| Formula | Space group | Case | measured | Theory | Remark | Result |
|---|---|---|---|---|---|---|
| ZrCl4 | P2/c | - | formation enthalpy = -979.8 kJ/mol (monoclinic, 298 K) | MACE-MPA-0+D3(BJ) (machine-learned potential) | - | formation energy -2.01 eV/atom |
| Ag2Cu4SnAu | P3m1 | (1+1) SL | - | LAK | doubtful: it includes the strain energy of another functional's geometry | formation energy 0.27 eV/atom |
| Sc4AlInN6 | Pmmm | (1+1) SL | - | PET-OMAD-S (machine-learned potential) | - | shear modulus (Hill average) 132.5 GPa; Young's modulus (Hill average) 326.1 GPa; Poisson's ratio (Hill average) 0.231; longitudinal speed of sound in a polycrystal 8.598 km/s; transverse speed of sound in a polycrystal 5.087 km/s; elastic Debye temperature 755.2 K |
| Sn2Ge2SeSTe2 | P4mm | (2+2) SL | - | PET-OMat-S (machine-learned potential) | - | formation energy -0.25 eV/atom |
| ordered InSe0.5S0.5 | - | two-dimensional structure, 180°-twisted bilayer, S-on-In stacking | - | LDA | - | calculated band gap 1.02 eV |
| Ni2Pt2GeSi3 | Pm | (2+2) SL | - | LDA | - | density of states within about 0.4 eV of the Fermi level 0.281 states/eV per atom |
| ZrS2 | - | sheet, two layers, turned 180°, S over S | - | r²SCAN+rVV10 | - | electron affinity 5.46 eV |
| Cs2Cd2Br3Cl3 | R-3m | 1 + 1 superlattice | - | r2SCAN | - | volume 31.6 Å³/atom |
| TaWN | R-3m | 2 + 2 superlattice | - | PET-OMat-S (machine-learned potential) | - | volume 12.8 Å³/atom |
| BaAuBi | P6_3/mmc | - | - | PET-OMAD-S (machine-learned potential) | - | elastic constant C44 19.96 GPa; Poisson's ratio (Hill average) 0.268; longitudinal speed of sound in a polycrystal 2.750 km/s; transverse speed of sound in a polycrystal 1.548 km/s; elastic Debye temperature 161.8 K |
| In3GaAl2As6 | P-4m2 | - | - | PBEsol | - | calculated band gap 0.35 eV |
| NbWS3Te | P3m1 | 1 + 1 superlattice | - | r2SCAN | doubtful: it includes the strain energy of another functional's geometry | formation energy -0.79 eV/atom |
| In4Al2PNSb4 | P-4m2 | 2 + 2 superlattice | - | PBEsol | - | density 5.308 g/cm³; mean distance to the nearest neighbour 2.537 Å; lattice constant a 4.260 Å; lattice constant c 36.03 Å; mean distance from N to its 4 nearest neighbours 2.318 Å; mean distance from P to its 4 nearest neighbours 2.568 Å |
| ordered AlSe0.5S0.5 | - | two-dimensional structure | - | r²SCAN+D4 | - | electron affinity 3.92 eV |
| Cs2SnGeBr6 | P4/mmm | (1+1) SL | - | PET-MAD-S 1.6 (machine-learned potential) | - | shear modulus (Hill average) 11.48 GPa; Young's modulus (Hill average) 29.37 GPa; Poisson's ratio (Hill average) 0.280; longitudinal speed of sound in a polycrystal 2.982 km/s; transverse speed of sound in a polycrystal 1.649 km/s; elastic Debye temperature 164.4 K |
| ordered In0.5Ga0.5Te | - | two-dimensional structure | - | PBE0+D3(BJ)-ATM | doubtful | electron affinity 3.30 eV |
| PtNiSe2 | - | sheet | - | rSCAN | doubtful | work function 5.32 eV |
| PbGeSe2Te | - | sheet, two layers, turned 180°, Se over Te | - | rVV10 | - | lattice constant a 4.005 Å; mean distance to the nearest neighbour 2.812 Å; height between the outermost atoms 17.83 Å; spacing of the two layers' centres 10.22 Å |
| HfZrTi2Si2Ge2 | Pm | (1+1) SL | - | r2SCAN | - | volume 16.6 Å³/atom |
| PbI2 | - | two-dimensional structure | - | r²SCAN+D3(BJ) | - | calculated smallest direct gap 3.325 eV |
| Hf2SSeTe2 | P3m1 | - | - | PBE+D3(BJ) | - | volume 25.8 Å³/atom |
| Sc2GaN3 | I4/mmm | - | - | PBE0 | - | calculated band gap 2.19 eV |
| Ag | - | - | plasma energy = 9 eV (approximate, Drude plasma energy) | r²SCAN+D4 | - | density of states within about 0.4 eV of the Fermi level 0.253 states/eV per atom; Drude plasma energy (mean over directions) 9.383 eV; resistivity times mean free path, ρλ (mean over directions) 8.443 10⁻¹⁶ Ω m² |
| GaSe | - | two-dimensional structure, bilayer, 180° twist, Se on top of Se | - | PBE+D3(BJ) | - | binding energy of the two layers 0.197 J/m² |
| NbW2CrAs2 | P4mm | - | - | PET-OMat-S (machine-learned potential) | - | bulk modulus 156 GPa |
| TaSe2 | - | sheet, two layers, turned 180°, Se over Se | - | LDA | - | density of states within about 0.2 eV of the Fermi level 0.818 states/eV per atom |
| zinc-blende AlAs | F-43m | - | band gap = 2.16 eV (298 K) | PBE | - | calculated band gap 1.50 eV |
| NbVO4 | Cmmm | 1 + 1 superlattice | - | PBEsol | - | mean distance from Nb to its 6 nearest neighbours 2.001 Å |
| ordered AlSb0.25As0.75 | P3m1 | - | - | r2SCAN | - | density 3.858 g/cm³; mean distance to the nearest neighbour 2.486 Å; lattice constant a 4.091 Å; lattice constant c 13.49 Å; mean distance from Al to its 4 nearest neighbours 2.515 Å |
| InGaO2 | - | sheet, two layers, turned 180°, O over a hollow | - | optB88-vdW | doubtful: the smearing may have much effect on the result | electron affinity 7.37 eV |
| PtSe2 | - | two-dimensional structure, bilayer, 180° twist, Se above subsurface Se | - | HSEsol | - | calculated band gap 0.93 eV |
| CsCl-type LiAg | Pm-3m | - | volume = 15.90 Å³/atom (diffraction) | r2SCAN | - | volume 15.5 Å³/atom |